Task: estimate the GGA-PBE result for InAlF4 (P6222).
Answer: ΔEf -2.86 eV atom⁻¹

Q: What does r2SCAN+U give for Sr3Mn2Re2O12 (P21)?
A: The ΔEf is -2.47 eV atom⁻¹.

Task: estimate the r2SCAN+rVV10 result for RbNdSe2 (R-3m).
Answer: ΔEf -2.02 eV atom⁻¹

Q: What does r²SCAN give for MgIrGe (Pnma)?
A: The ΔEf is -0.53 eV atom⁻¹.

Q: What does r²SCAN give for YCo2Sn (Fm-3m)?
A: The ΔEf is -0.23 eV atom⁻¹.

Task: estimate the r2SCAN+rVV10 result for Ba2Cu4Zr3S10 (C2/m).
Answer: ΔEf -1.48 eV atom⁻¹

Task: estimate the GGA-PBE result for Li9Al (P4/mmm).
Answer: ΔEf -0.03 eV atom⁻¹

Q: What does r2SCAN+U give for K7Mn7Sb3O18 (P-1)?
A: The ΔEf is -1.87 eV atom⁻¹.

Task: estimate the r2SCAN+D4 result for (N3S4)(NO3) (Fmm2).
Answer: ΔEf 0.21 eV atom⁻¹

Task: estimate the r2SCAN+rVV10 result for Cs2Sn2S5 (C2).
Answer: ΔEf -0.92 eV atom⁻¹

Q: What does r2SCAN+rVV10 give for BaCrO3 (P63/mmc)?
A: The ΔEf is -2.69 eV atom⁻¹.

Q: What does r²SCAN give for Ni4BeB (I422)?
A: The ΔEf is -0.28 eV atom⁻¹.

Task: estimate the r²SCAN result for UGeTe (I4/mmm).
Answer: ΔEf -0.75 eV atom⁻¹

Q: What does r²SCAN give for GdYIr3Ga (R3m)?
A: The ΔEf is -0.87 eV atom⁻¹.

Task: estimate the r2SCAN+U result for Ba3LaFeO5 (R3m).
Answer: ΔEf -2.69 eV atom⁻¹

Q: What does r2SCAN+U give for FeH2B2O5 (Cm)?
A: The ΔEf is -1.99 eV atom⁻¹.

Q: What does r2SCAN+U give for LiNiCr(BO3)2 (R3)?
A: The ΔEf is -2.21 eV atom⁻¹.

Q: What does r2SCAN+rVV10 give for AuSbTe (C2/c)?
A: The ΔEf is -0.12 eV atom⁻¹.

Q: What does optB86b-vdW give for K4PdS3 (Immm)?
A: The ΔEf is -0.95 eV atom⁻¹.

Q: What does r2SCAN+rVV10 give for Ag3SbTe3 (R-3)?
A: The ΔEf is -0.06 eV atom⁻¹.

Task: estimate the r²SCAN result for beta-dimolybdenum nitride.
Answer: ΔEf -0.32 eV atom⁻¹
When it is measured, the formation enthalpy is -81.9 kJ/mol (at 298 K, by combustion calorimetry).

Q: What does GGA-PBE give for V6Cr3B2C7 (Amm2)?
A: The ΔEf is -0.42 eV atom⁻¹.

Task: estimate the r2SCAN+rVV10 result for CsLuS2 (R-3m).
Answer: ΔEf -2.12 eV atom⁻¹

Task: estimate the r²SCAN result for Mn7Ir6 (I4/mmm).
Answer: ΔEf -0.45 eV atom⁻¹